ScOCl [Pmmn] by HSE06+D3 -> cell length a 3.463 Å, unit-cell parameter b 3.952 Å, c lattice constant 8.306 Å, mass per unit volume 2.817 g/cc, average distance from each atom to its closest neighbor 2.218 Å, average interlayer distance d 8.306 Å [experiment: a = 3.466 Å (single crystal, 295 K, single-crystal X-ray diffraction, on the paper's own axes)]
tetragonal SrCuCl₄ [I4/mcm, #140] by PBEsol -> cell length a 6.821 Å, c lattice constant 12.45 Å, mass per unit volume 3.360 g/cc, average distance from each atom to its closest neighbor 2.380 Å, average distance d_avg from Sr to the 8 nearest atoms 2.966 Å